Within r2SCAN+rVV10, a (331)-oriented Pt2Cd surface (space group Fd-3m, #227) is found to have a surface formation energy of 1.54 J/m^2.
The (111) surface of CeIn3 (space group Pm-3m) was studied in r²SCAN, where its WF equals 3.67 eV.
NaYI4 (space group P2/m, #10) was studied in r²SCAN, where its bulk modulus equals 8 GPa.
A neutral Sb vacancy in Er3Pd8Sb4 (space group Fm-3m) was studied in r²SCAN (remark: 4f moments left out), where its vacancy-induced change in total magnetic moment equals 0.00 Bohr magnetons.
a (001)-oriented BaRh2Ge4S6 surface (space group Pbca, #61) was studied in r²SCAN, where its surface formation energy equals 0.72 J/m^2.
Li3LuP2 (space group P-3m1, #164) (anion: P) was studied in r2SCAN+rVV10, where its ΔE_rxn for hydrolytic decomposition yielding PH3 equals -1.37 eV per H₂O.
Within r2SCAN, against HSE06's band edges, In on Zn's site in Zn4Ta2O9 (space group P-3c1) is found to have a donor level below the CBM of 0.15 eV, an acceptor energy level EA measured from the top of the valence band of 4.67 eV and a depth of the defect's deepest level from the nearer band edge of 0.15 eV.
Mg8Sn8Sb15S (space group C2, #5) was studied in HSEsol, where its V/N equals 33.2 Å³/atom.
Cs24Cr7O25(SO3) (space group P1, #1) was studied in HSE, where its computed E_gap equals 2.47 eV.
rock-salt YTe (space group Fm-3m) was studied in r2SCAN+rVV10, where its total magnetic moment per atom equals 0.00 μ_B/atom.
In4SnSe4 (space group Pa-3) was studied in r2SCAN+rVV10, where its total magnetic moment per atom equals 0.00 μ_B/atom.
BaMg7Cd24Te32 (space group Fmm2, #42) was studied in HSEsol, where its computed E_gap equals 1.78 eV.
Within r2SCAN+rVV10, C2O2N2Br2 (space group P212121, #19) is found to have a D_calc of 2.82 g/cm^3, a formation energy ΔEcp relative to the most competing phases of 750 meV/atom and a cohesive energy per atom of 3.99 eV per atom.
Within HSE, PrIO5 (space group C2/c) (remark: 4f levels left out) is found to have a computed min. direct gap of 3.34 eV and a computed band gap with SOC of 3.14 eV.
Within HSE, Ag2GaAlO4 (space group P-3m1) is found to have a computed min. direct gap of 3.84 eV, a computed band gap with SOC of 2.44 eV, a D_calc of 6.78 g/cm^3 and a formation energy ΔEcp relative to the most competing phases of 9 meV/atom.
Within r2SCAN, against HSE06's band edges, the Ta_Mo defect in ordered W0.5Mo0.5O3 (space group Amm2, #38) is found to have a donor level below the CBM of 1.65 eV, an acceptor energy level EA measured from the top of the valence band of 1.08 eV and a depth of the defect's deepest level from the nearer band edge of 1.08 eV.
Cu2ZnSiSe3S (space group Cm, #8) was studied in HSE, where its computed min. direct gap equals 1.78 eV, its D_calc equals 4.92 g/cm^3 and its formation energy ΔEcp relative to the most competing phases equals 10 meV/atom.
The (101) surface of BaS3 (space group P-421m) was studied in HSE06, as a correction to r2SCAN (remark: about 1.3 eV more on a face of like energy), where its depth of the HSE06 conduction band minimum below the vacuum level equals 2.57 eV and its HSE06 ionization potential of the most stable surface equals 5.06 eV.
Within r²SCAN, Mn3Ga4 (space group P4/mmm, #123) is found to have a G of 44 GPa and a tensile modulus of 111 GPa.
Within HSE, CdGaAsS (space group R3m, #160) is found to have a computed min. direct gap of 1.46 eV.
Within HSE, Pb3V2O8 (space group P21/c) is found to have a computed E_gap of 4.14 eV.
Within r²SCAN, Zr2Co12Si7 (space group P-6, #174) (remark: the magnetic order is undecided) is found to have a total magnetic moment per atom of 0.00 μ_B/atom.
Within r²SCAN, a (10-10)-oriented HoRhSn surface (space group P-62m, #189) is found to have a surface formation energy of 1.43 J/m^2.
Au4ZnIn2Sn3 (space group P3m1, #156) was studied in r²SCAN, where its D_calc equals 10.55 g/cm^3, its formation energy ΔEcp relative to the most competing phases equals 23 meV/atom, its cohesive energy per atom equals 3.15 eV per atom and its electronic DOS g(EF) equals 0.34 per eV per atom.
orthorhombic perovskite PrRhO3 was studied in r²SCAN, where its V/N equals 12.3 Å³/atom. Experimentally, it has a volume of 12.13 Å³/atom (294 K, diffraction).
NbMo (space group Cmmm, #65) was studied in r²SCAN, where its Wulff shape elongation equals 1.01, its Wulff shape flatness equals 1.02, its average surface energy γ_avg of the Wulff particle equals 2.81 J/m^2, its E_f of a 5 nm nanoparticle equals 0.282 eV per atom and its equilibrium morphology sphericity equals 0.97.
Ti7VN8 (space group Fm-3m) was studied in r²SCAN, where its G equals 202 GPa and its tensile modulus equals 491 GPa.
IrSbS (space group Pca21, #29) (start: r²SCAN) was studied in GW (G₀W₀@r2SCAN), where its computed E_gap equals 1.63 eV.
Within r²SCAN, the (10-10) surface of Y6MnBi2 (space group P-62m) is found to have a surface formation energy of 0.88 J/m^2.
Within r2SCAN+rVV10, ScTi (space group P-6m2) is found to have a V/N of 20.7 Å³/atom.
Within r²SCAN, RuMo17N36 (space group Cm) is found to have a V/N of 9.5 Å³/atom.
Within r2SCAN+rVV10, Ti2VIn (space group P4/mmm, #123) is found to have a G of 46 GPa and a tensile modulus of 121 GPa.